Compound, Symmetry, Case, experimental value, Functional, Calculated energy gap [eV]
RbAuI3, C2/m, on the r2SCAN+rVV10 structure, "band gap = 1.11 eV (distorted double perovskite, monoclinic, powder absorption spectroscopy)", evGW0, 1.27
rhombohedral bismuth triiodide, -, on the r2SCAN+rVV10 structure, "optical gap = 1.73 eV (298 K, optical absorption)", "G₀W₀@r2SCAN, plus r2SCAN's shift by spin-orbit coupling", 2.34